Q: What does GAM give for Co substituting for Ge (site 1 of 2) in Ge3N4 (P31c) (1 in 12) (remark: doubtful: it includes the strain energy of another functional's geometry)?
A: The substitution energy is 3.49 eV.

Task: estimate the r2SCAN+D3(BJ) result for the (11-20) surface of Sc5C (R-3m) (8.1 Å film).
Answer: density of states within about 0.2 eV of the Fermi level 1.336 states/eV per atom

Task: estimate the HSE12s result for ordered LaIn₀.₂₅Ga₀.₇₅ (No. 166).
Answer: theoretical band gap 0.00 eV

Task: estimate the HSE06 result for the (110) surface of MnSc₂Mg (No. 123) (8.9 Å thick film) (remark: doubtful: it includes the strain energy of another functional's geometry).
Answer: surface energy 0.79 J/m²

Task: estimate the r2SCAN result for a (110)-oriented slab of AlCr₄ (approx. thickness: 9 Å, orientation: {310} (parent cubic basis)).
Answer: work function 3.91 eV

Q: What does r2SCAN+D3(BJ) give for the (112̄0) surface of Al₃Ag₄ (No. 160) (7.3 Å thick film) (remark: doubtful)?
A: The density of states within about 0.2 eV of the Fermi level is 0.337 states/eV per atom.

Task: estimate the HSE06 result for a neutral Zn vacancy (site 3 of 4) in Mg4Zn4S7Se (Pm) (32-atom cell, from the pure elements).
Answer: defect formation energy 4.88 eV

Task: estimate the r2SCAN result for the (101) surface of MnNb₅ (No. 123) (9.1 Å thick film).
Answer: mean distance to the nearest neighbour 2.653 Å, distance between the film's outermost nuclei 7.847 Å and shortest distance between two atoms 2.357 Å

Q: What does GW (G₀W₀@HSE06) give for SrHfO₃ (strontium hafnate) (No. 62)?
A: The theoretical widest gap near the Fermi level is 6.388 eV and the theoretical gap between filled and empty levels is 6.388 eV.
In the lab, SrHfO3 (Pnma) shows a band gap of 6.1 eV (film, spectroscopic ellipsometry).

Q: What does r2SCAN give for the (110) surface of NH₄At (No. 215) (15.4 Å thick film)?
A: The surface energy is 0.15 J/m².

Q: What does PBEsol give for neutral Vac_{Cr} in Fe₂Mn₅Cr (No. 139) (32-atom simulation cell) (remark: doubtful)?
A: The density of states within about 0.4 eV of the Fermi level is 1.206 states/eV per atom, the spin polarisation near the Fermi level is -0.49 %, the net spin moment of the cell is 29.17 μB and the largest spin moment on one atom is 1.719 μB.

Task: estimate the HSE06 result for Bi_{Te} in Zn₃MgSe₃Te (No. 156) (site fraction 1/4) (remark: doubtful: it includes the strain energy of another functional's geometry).
Answer: substitution energy 2.18 eV